At the Boltzmann equation in PBEsol level, Pb2GeTa4O13 in P21 (temperature: 300) shows a directionally averaged lattice thermal conductivity κ$_l$ at 300 K from the phonon BTE with PBEsol force constants of 1.16 W/mK, a PBEsol Boltzmann-transport lattice thermal conductivity κ$_l$ along the lowest-κ direction at 300 K of 1.10 W/mK, a ratio of highest to lowest directional lattice thermal conductivity at 300 K from the Boltzmann transport equation with PBEsol of 1.11, a mean frequency-normalised phonon broadening at 300 K from Boltzmann transport with the PBEsol functional of 4.15 % and a κ$_C$/(κ$_P$ + κ$_C$) at T = 300 K (PBEsol phonon BTE) of 49.16 %.
At the Boltzmann equation in PBEsol level, orthorhombic mercury phosphide HgP$_2$ in Pna2$_1$ (temperature: 300) shows a directionally averaged lattice thermal conductivity κ$_l$ at 300 K from the phonon BTE with PBEsol force constants of 2.98 W/mK, a PBEsol Boltzmann-transport lattice thermal conductivity κ$_l$ along the lowest-κ direction at 300 K of 2.21 W/mK, a ratio of highest to lowest directional lattice thermal conductivity at 300 K from the Boltzmann transport equation with PBEsol of 1.60, a mean frequency-normalised phonon broadening at 300 K from Boltzmann transport with the PBEsol functional of 1.63 % and a κ$_C$/(κ$_P$ + κ$_C$) at T = 300 K (PBEsol phonon BTE) of 1.74 %.
At the Boltzmann equation in PBEsol level, TaBO4 in I41/amd (temperature: 300) shows a directionally averaged lattice thermal conductivity κ$_l$ at 300 K from the phonon BTE with PBEsol force constants of 46.16 W/mK, a PBEsol Boltzmann-transport lattice thermal conductivity κ$_l$ along the lowest-κ direction at 300 K of 43.18 W/mK, a ratio of highest to lowest directional lattice thermal conductivity at 300 K from the Boltzmann transport equation with PBEsol of 1.21, a mean frequency-normalised phonon broadening at 300 K from Boltzmann transport with the PBEsol functional of 0.69 % and a κ$_C$/(κ$_P$ + κ$_C$) at T = 300 K (PBEsol phonon BTE) of 0.77 %.
At the Boltzmann equation in PBEsol level, magnesia (temperature: 300) shows a directionally averaged lattice thermal conductivity κ$_l$ at 300 K from the phonon BTE with PBEsol force constants of 53.65 W/mK, a PBEsol Boltzmann-transport lattice thermal conductivity κ$_l$ along the lowest-κ direction at 300 K of 53.65 W/mK, a ratio of highest to lowest directional lattice thermal conductivity at 300 K from the Boltzmann transport equation with PBEsol of 1.00, a mean frequency-normalised phonon broadening at 300 K from Boltzmann transport with the PBEsol functional of 0.77 % and a κ$_C$/(κ$_P$ + κ$_C$) at T = 300 K (PBEsol phonon BTE) of 0.42 %. As measured, it has a thermal conductivity of 37.7 W/(m K) (298 K).
At the Boltzmann equation in PBEsol level, tetragonal thallium indium ditelluride (temperature: 300) shows a directionally averaged lattice thermal conductivity κ$_l$ at 300 K from the phonon BTE with PBEsol force constants of 0.45 W/mK, a PBEsol Boltzmann-transport lattice thermal conductivity κ$_l$ along the lowest-κ direction at 300 K of 0.26 W/mK, a ratio of highest to lowest directional lattice thermal conductivity at 300 K from the Boltzmann transport equation with PBEsol of 3.15, a mean frequency-normalised phonon broadening at 300 K from Boltzmann transport with the PBEsol functional of 7.58 % and a κ$_C$/(κ$_P$ + κ$_C$) at T = 300 K (PBEsol phonon BTE) of 13.67 %. Experimentally, it has a thermal conductivity of 0.5 W/(m K) (295 K).
According to Boltzmann equation in PBEsol, tetragonal TlBa$_2$Sr$_2$V$_3$O$_{12}$ in I4$_1$/acd (temperature: 300) has a directionally averaged lattice thermal conductivity κ$_l$ at 300 K from the phonon BTE with PBEsol force constants of 0.89 W/mK, a PBEsol Boltzmann-transport lattice thermal conductivity κ$_l$ along the lowest-κ direction at 300 K of 0.82 W/mK, a ratio of highest to lowest directional lattice thermal conductivity at 300 K from the Boltzmann transport equation with PBEsol of 1.12, a mean frequency-normalised phonon broadening at 300 K from Boltzmann transport with the PBEsol functional of 4.16 % and a κ$_C$/(κ$_P$ + κ$_C$) at T = 300 K (PBEsol phonon BTE) of 50.45 %.
At the Boltzmann equation in PBEsol level, zinc-blende GeSi (temperature: 300) shows a directionally averaged lattice thermal conductivity κ$_l$ at 300 K from the phonon BTE with PBEsol force constants of 114.60 W/mK, a PBEsol Boltzmann-transport lattice thermal conductivity κ$_l$ along the lowest-κ direction at 300 K of 114.60 W/mK, a ratio of highest to lowest directional lattice thermal conductivity at 300 K from the Boltzmann transport equation with PBEsol of 1.00, a mean frequency-normalised phonon broadening at 300 K from Boltzmann transport with the PBEsol functional of 0.18 % and a κ$_C$/(κ$_P$ + κ$_C$) at T = 300 K (PBEsol phonon BTE) of 0.24 %.